Calculated properties

formula, space group, system, method, result, measured
rocksalt PbSe, Fm-3m, at p = 4 GPa, HSE06, volume 27.5 Å³ per atom, "PbSe (Fm-3m) at ambient pressure: volume 28.45 Å³/atom (120 K, diffraction)"
trigonal In₃P₂As, P-3m1, uniaxial [0001] strain of +0.5%, PET-MAD-S 1.6 (machine-learned potential), volume 21.5 Å³ per atom, -
half-Heusler MgPtSb, F-43m, -, PBEsol, energy of formation -0.70 eV per atom, -
monoclinic ordered Ta₀.₅Nb₀.₅W, P2/m, -, SevenNet-0 (machine-learned potential), volume 17.1 Å³ per atom, -